Calculated properties

| crystal | space group | case | functional | remark | cell volume per atom [Å^3/atom] | experimental value |
|---|---|---|---|---|---|---|
| AgAuS2 | #12 | -1% strain applied along the [100] axis | rVV10 | - | 21.2 | - |
| GaAl2B2P5 | #160 | - | PBEsol | - | 16.7 | - |
| Ca2AgSi | #225 | - | WC | - | 23.1 | - |
| Au2AgZn | #123 | - | PET-MAD-S 1.6 (machine-learned potential) | - | 16.7 | - |
| TiV2Mo9 | Immm | - | r2SCAN | - | 15.2 | - |
| Mg2Ni3Si Laves phase | - | - | PBEsol | - | 12.9 | - |
| CuAlSe2 | #156 | - | OFR2 | - | 21.5 | CuAlSe2 (I-42d): volume 21.54 Å³/atom (diffraction) |
| AlSe | R-3m | - | vdW-DF2 | - | 27.8 | - |
| CsRb2I3 | #164 | - | PBEsol | - | 50.9 | - |
| Ru2Rh3Al5 | #123 | - | PBEsol | - | 13.1 | - |
| In2TiF6 | #12 | - | optB88-vdW | doubtful: it relaxed to a cell whose proportions differ from the given one's by over 8% | 17.4 | - |
| AuAl | #187 | - | EAM (force field) | - | 19.3 | - |
| HfZr2SiC4 | #156 | - | PET-OMAD-S (machine-learned potential) | - | 14.6 | - |
| RuAl2 | I4/mmm | - | N12 | - | 13.7 | - |
| Mn3CoRu5Bi3 | #44 | - | MACE-MPA-0 (machine-learned potential) | - | 15.8 | - |
| Au2AgCuIn2 | #5 | - | LDA | - | 17.4 | - |